Computed values

HSE06 gives Pb2CdSnS4 [R3m] (on the lattice of Pb2CdSnSe4) (remark: doubtful: a control may not isolate what it is meant to, or may not be quite as described) a computed E_gap of 1.34 eV. MS1 predicts that MnIr3 [P4/mmm] (+1.5% biaxial strain in the (110) plane) (remark: not the ground state) has a computed E_gap of 0.00 eV. HSE06 gives YNiAg [Cmcm] a computed E_gap of 0.00 eV. HSE06 predicts that rhombohedral HgZn6Se3Te4 [R3m] has a computed E_gap of 0.62 eV. PBEsol gives trigonal Nb3TaC2P2 [P3m1] a computed E_gap of 0.00 eV. HSE06 predicts that orthorhombic AlScN2 [Cmmm] has a computed E_gap of 3.73 eV. r2SCAN0 gives SrO2 [Cmcm] (on the lattice of CaO2) a computed E_gap of 5.93 eV. HSE06 gives tetragonal SnNi5Sb [P4/mmm] (lattice fixed to that of Pt5SnSb) a computed E_gap of 0.00 eV. HSEsol gives Ti3N [Cmmm] a computed E_gap of 0.00 eV. r2SCAN predicts that Bi4O4TeSe [Cmmm] has a computed E_gap of 0.45 eV. HSE06 gives monoclinic GaIn3P3As [Cm] (lattice fixed to that of In3GaP3Sb) a computed E_gap of 0.80 eV. HSE06 predicts that wurtzite aluminium nitride (strained +3.38% in shear between [0001] and [11-20]) has a computed E_gap of 5.56 eV. Experiment gives unstrained AlN (P63mc) a band gap of 6.1 eV (direct). HSE06 predicts that Cu2Sb-type MnAlGe [P4/nmm] (at 20 GPa) has a computed E_gap of 0.00 eV. Experiment gives MnAlGe (P4/nmm) at ambient pressure a band gap of 0 eV (metallic, no gap). HSE06 predicts that tetragonal Ni5TiP [P4/mmm] has a computed E_gap of 0.00 eV. LDA gives orthorhombic SbNS2Cl6 [Immm] (under an applied pressure of 2 GPa) a computed E_gap of 1.26 eV. sX-LDA gives tetragonal Pt2TiZrSi2 [P-4m2] ((001)-plane biaxial strain: -3%) a computed E_gap of 1.09 eV.